First-principles data

compound  space group  system  theory  remark  result  experiment
rock-salt NaF  Fm-3m  -  r2SCAN0  -  calculated E$_{gap}$ 10.04 eV  band gap = 11.5 eV
Ga2TiO4Se  I4/mmm  -  r2SCAN+U+rVV10  -  atomic volume 14.0 Å³/atom  -
NiScAlS$_{4}$ (nickel scandium aluminum sulfide)  No. 11  -  r2SCAN+rVV10  -  ΔE$_{f}$ -1.32 eV atom⁻¹  -
ScGeSeF$_{5}$  No. 74  -  r2SCAN+rVV10  -  density ρ 3.05 g cm⁻³; energy above the lowest-energy combination of other phases 135 meV atom⁻¹; crystal binding energy relative to isolated atoms 4.82 eV atom⁻¹  -
La$_{2}$MnAlSi$_{2}$ (lanthanum manganese aluminum silicide)  No. 164  -  DFT (r2SCAN)  -  magnetization M 0.00 μB per atom  -
tetragonal Ti2MnNiN4  P4/mmm, #123  -  DFT (r2SCAN)  -  ΔE$_{f}$ -1.11 eV atom⁻¹  -
Sr3RuSb3  P-6m2  -  DFT (r2SCAN)  -  density ρ 5.38 g cm⁻³; energy above the lowest-energy combination of other phases 299 meV atom⁻¹; crystal binding energy relative to isolated atoms 3.46 eV atom⁻¹; density of states at the Fermi level 0.43 per eV per atom  -
Zr$_{2}$PtGe (zirconium platinum germanide)  No. 11  -  DFT (r2SCAN)  -  ΔE$_{f}$ -1.02 eV atom⁻¹  -
Li$_{7}$Mn$_{9}$Rh$_{7}$O$_{32}$ (lithium manganese rhodium oxide)  No. 160  element: Li  r2SCAN+U  -  avg. E$_{bind}$ per Li atom 4.57 eV; mean deinsertion voltage from the starting composition to the Li-free host 4.57 V; volume expansion on Li insertion, relative to the empty host 0.1 %; decomposition energy after full lithium extraction (negative if stable) 163 meV atom⁻¹; maximum strain on full Li extraction 0.2 %  -
xenotime-type lutetium phosphate  -  -  AFQMC on the volume (with the RPA's size correction and r2SCAN's curve)  -  equilibrium volume V$_{0}$ from auxiliary-field QMC 11.59 Å³/atom  volume = 11.40 Å³/atom (diffraction)
intermetallic Ti$_{2}$RuAl  No. 225  -  DFT (PBEsol)  -  atomic volume 14.9 Å³/atom  -
Nd$_{2}$TiVO$_{6}$ (neodymium titanium vanadium oxide)  No. 14  -  DFT (r2SCAN)  4f moments left out  magnetization M 0.00 μB per atom  -